Calculated properties

[PBE+D3(BJ)] ordered CdS₀.₅Se₀.₅ in R3m, biaxial ε_∥ = +3%, (0001) plane: calculated bandgap energy = 0.65 eV
[GGA-PBE] ordered InHf₀.₅Zr₀.₅Si in P3̄m1: crystal density = 7.887 g/cm³, mean nearest-neighbor separation = 2.824 Å, lattice parameter a = 4.817 Å, unit-cell edge length c = 5.820 Å, average distance from the In site to its 3 nearest neighbors = 2.782 Å
[GGA-PBEsol] InGaPSb in Pmm2, on the lattice of InGaAsSb: bulk modulus = 44 GPa
[PBE+U] ordered Cs₀.₅Rb₀.₅CoF₄ in P4/nmm: highest spin moment of any atom = 3.230 μB
[LDA] CuAlF₂Cl₂ in P4mm (remark: doubtful): lowest zone-center optical phonon frequency (negative if imaginary) = -96.66 cm^-1
[LDA] Pd₂Ge in Pnma: ΔE_f = -0.53 eV/atom
[GGA-PBE] BiNiO₃ in R3c, spins antiparallel between neighbouring (0001) planes (remark: doubtful): net spin moment = 0.00 Bohr magnetons per atom
[GGA-PBEsol] MnFeCo₃Ni₃ in R3̄m: volume = 10.6 Å³ per atom
[PBE+U] SrMnV₃O₁₀ in P1̄: net spin moment = 0.27 Bohr magnetons per atom
[PBEsol+U] TiGeSi₂O₈ in P3m1, at 20 gigapascals: conduction-band effective mass = 0.84 m_e
[GGA-PBE] L10 AuCu in P4/mmm (remark: doubtful): average Fermi velocity = 10.98 10⁵ m/s
[PBE+D3] SnCdO₂, two-dimensional (2D) nanosheet: calculated bandgap energy = 1.66 eV
[GFN1-xTB (tight binding)] Ga₂Al₄NAs₅ in P3m1: Voigt–Reuss–Hill shear modulus = 25.74 GPa, E_VRH = 68.51 GPa, elastic tensor component C11 = 105.8 GPa, elastic tensor component C12 = 56.53 GPa, elastic tensor component C13 = 38.93 GPa, elastic tensor component C33 = 127.5 GPa
[WC] GaN in P6₃/mmc (remark: doubtful: it includes the strain energy of another functional's geometry): total energy per atom referenced to the wurtzite (B4) structure = 575.9 meV/atom
[EAM (force field)] B2 NiAl, biaxial ε_∥ = -3%, (110) plane: volume = 10.9 Å³ per atom [expt.: unstrained NiAl (Pm-3m): volume 11.96 Å³/atom (diffraction)]
[GGA-PBEsol] ordered Ga₀.₂₅Al₀.₇₅N in Cm: ΔE_f = -1.29 eV/atom
[GGA-PBEsol] Au4Ag in C2/m, +1.5% uniaxial strain along [010], other dimensions held: calculated bandgap energy = 0.00 eV
[LDA] PbWO₅ in Pmm2, at 8 gigapascals: volume = 13.7 Å³ per atom
[r²SCAN] WMo₂ in P3̄m1, biaxial ε_∥ = +2.4%, (0001) plane: volume = 16.2 Å³ per atom
[r²SCAN] Hf3Al3C5 in P63/mmc: volume = 11.9 Å³ per atom
[GFN1-xTB (tight binding)] BiTe in P3̄m1, biaxial ε_∥ = +1.2%, (0001) plane: volume = 31.1 Å³ per atom [expt.: unstrained BiTe (P-3m1): volume 33.94 Å³/atom (diffraction)]
[GGA-PBE] Fe₃Al in Fm3̄m: net spin moment = 1.49 Bohr magnetons per atom [expt.: saturation moment per atom 1.3 μB]
[GGA-PBE] KBiHf₂O₆ in Amm2, biaxial ε_∥ = +2.4%, (001) plane: calculated smallest valence-to-conduction band gap at the same k-point = 3.660 eV
[GGA-PBEsol] SrLaGaO₄ in I4mm, -1% uniaxial strain parallel to [110]: E_strain = 0.834 meV/atom, stress along the uniaxial loading direction (positive for tension) = -1.893 GPa
[GGA-PBE] ordered In₀.₅Al₀.₅Sb in R3m, in the unit cell of GaAlSb₂: calculated smallest valence-to-conduction band gap at the same k-point = 0.790 eV
[GGA-PBEsol] AgCu₂Au in P3m1, biaxial ε_∥ = +2.4%, (101̄0) plane (remark: doubtful): E_strain = 8.712 meV/atom, half-trace of the in-plane stress tensor (compression negative) = 4.541 GPa
[LDA] MnO in R3̄m: calculated bandgap energy = 1.04 eV [expt.: MnO (Fm-3m): band gap 3.6 eV (298 K)]
[GGA-PBEsol] berlinite (AlPO₄) in P3₁21, +3% uniaxial strain parallel to [112̄0] (remark: doubtful): hole effective mass (harmonic mean over directions) = 3.863 m_e
[GLLB-SC] natroxalate (NaCO₂), -0.5% uniaxial strain parallel to [010] (remark: doubtful: the differences between the cells may be largely numerical noise or rounding): conduction-band effective mass = 4.19 m_e
[PET-OMat-S (machine-learned potential)] Mn5Co3N2 in Pmm2: ΔE_f = -0.13 eV/atom
[rev-vdW-DF2] Ge₂As₂Te₅ in P3̄m1, [112̄0] axis strained by +3%, remaining dimensions unchanged (remark: doubtful: the gap is so narrow that the bands may be inverted): conduction-band effective mass = 0.09 m_e
[LDA] ordered Hf₀.₅Zr₀.₅S₂, two-dimensional (2D) nanosheet, +3.6% uniaxial strain along the shortest lattice vector, other dimensions fixed: E_strain = 12.25 meV/atom, in-plane uniaxial stress (+ tensile, − compressive) = 2.836 N/m